First-principles data

Q: What does DFT-LDA give for Ti2CN (space group P3m1)?
A: The density of electronic states g(E) within roughly 0.4 eV on either side of the Fermi level is 0.367 states/eV per atom.

Q: What does r2SCAN+SOC give for La$_2$InO$_2$ (space group I4/mmm) (+1.6% biaxial strain in the (001) plane)?
A: The E$_{strained}$ − E$_{unstrained}$ is 3.453 meV per atom and the average in-plane stress (σ$_{xx}$ + σ$_{yy}$)/2 (tensile > 0) is 0.914 GPa.

Q: What does SCAN give for Ba$_5$Bi$_2$O$_2$ (space group P4/mmm)?
A: The electron band mass is 0.18 m_e.

Q: What does SevenNet-0 (machine-learned potential) give for Hg2Cd5S7 (space group I-4m2)?
A: The ΔE$_f$ is -0.5 eV per atom.

Q: What does PET-MAD-S 1.6 (machine-learned potential) give for AlSc$_4$N$_5$ (space group I4/m)?
A: The mean atomic volume is 11 Å³ per atom.

Task: estimate the r2SCAN-L result for Ir$_3$Pt$_5$ (space group P4/mmm).
Answer: calculated E$_{gap}$ 0.0 eV

Task: estimate the DFT (PBEsol) result for C40 TaSi2 (space group P6422).
Answer: bulk elastic modulus 197 GPa
As measured, TaSi2 (P6422) has a bulk modulus of 192.5 GPa (295 K, resonant ultrasound spectroscopy).

Task: estimate the TM result for Pb$_6$Si$_3$C (space group I$\bar{4}$m2) (remark: doubtful: it includes the strain energy of another functional's geometry).
Answer: ΔE$_f$ 0.6 eV per atom

Q: What does HLE16 give for ScNbO$_4$ (space group Cmmm) (+0.8% uniaxial strain along [100])?
A: The calculated E$_g$^dir is 2.234 eV.
Experiment gives ScNbO4 (P2/c) an optical gap of 4.8 eV (from a fit with excitons, not a Tauc plot, at room temperature, by diffuse reflectance, on a powder).

Task: estimate the HSE06 hybrid DFT result for Cu$_2$ZnSiSe$_4$ (space group Pmn2$_1$) (+1% biaxial strain in the (010) plane).
Answer: calculated E$_g$^dir 1.655 eV, E$_{strained}$ − E$_{unstrained}$ 1.488 meV per atom and average in-plane stress (σ$_{xx}$ + σ$_{yy}$)/2 (tensile > 0) 1.168 GPa
In experiments on unstrained Cu2ZnSiSe4 (wurtz-stannite, Pmn21), the smallest direct gap is 2.35 eV (300 K).

Q: What does r2SCAN meta-GGA give for ZrV$_2$C (space group Cmcm) (+1.2% biaxial strain in the (010) plane)?
A: The calculated E$_{gap}$ is 0.0 eV.

Q: What does r2SCAN+rVV10+SOC give for Ag$_7$Zr$_6$F$_{31}$ (space group R$\bar{3}$)?
A: The electron band mass is 0.72 m_e.